First-principles data

1. AgPdZn2 [P4/mmm]: PET-OMAD-S (machine-learned potential) (remark: doubtful: it relaxed to a cell whose proportions differ from the given one's by over 8%) B0 132 GPa
2. K2ThBr6 [P-31m], +2% uniaxial strain along [11-20], other dimensions held: r²SCAN+rVV10+SOC strain energy Es 0.939 meV/atom, applied uniaxial stress (σ > 0 for tension) 0.380 GPa
3. Sn4Si3C [P3m1]: GGA-PBEsol θD from the mean sound velocity 310.7 K
4. beta-CuCNS [R3m]: DD-RSH-CAM calculated Eg 4.7 eV [lab value: band gap = 3.6 eV (beta, hexagonal (rhombohedral), powder, UV-visible absorption)]
5. BaBe2P2 [P-3m1]: GGA-PBEsol lowest q = 0 optical phonon frequency ν_opt (minus sign if imaginary) 82.72 cm^-1
6. SrZn2Pd3 [P6/mmm]: r2SCAN meta-GGA volume 18 Å^3/atom
7. VRu2Zn [P4/mmm]: GGA-PBEsol lowest q = 0 optical phonon frequency ν_opt (minus sign if imaginary) 38.65 cm^-1
8. MgI2 (magnesium diiodide) [R-3m]: PET-MAD-S 1.6+D3(BJ) (machine-learned potential) (remark: without LO-TO splitting) highest Γ-point phonon frequency 267 cm^-1
9. AlLaZnIn2 [I4mm]: GGA-PBEsol formation enthalpy -0.4 eV/atom
10. ZnSiAs2 (zinc silicon diarsenide) [R3m], at 1.5 GPa: MGGAC near-Fermi-level density of states (DOS, window half-width ≈ 0.2 eV) 0.039 states/eV per atom
11. hcp Ru [P63/mmc], -1.5% uniaxial strain along [0001]: GFN1-xTB (tight binding) lowest q = 0 optical phonon frequency ν_opt (minus sign if imaginary) 165.7 cm^-1
12. Ba2CuAu [P63/mmc]: DFT-LDA calculated Eg 0.0 eV
13. Cd3HgZn2Se6 [P1]: GGA-PBEsol directional harmonic mean hole mass ⟨1/mh*⟩⁻¹ 0.109 m₀, shear modulus (VRH average) 18.65 GPa, E_Hill 50.34 GPa, Γ-point frequency of the computational cell's topmost phonon branch 212.4 cm^-1, ΔE_mix vs. Imm2 Cd2ZnSe3 and Imm2 Hg2ZnSe3 0.914 meV/atom, Hill-averaged Poisson ratio 0.349
14. HfAuIn [F-43m]: DFT-LDA volume 21 Å^3/atom
15. ordered Li3As0.5Sb0.5 [P-6m2]: DFT-LDA electron effective mass m* 0.29 m₀
16. AuInS2 [P42/m]: GGA-PBEsol B0 9 GPa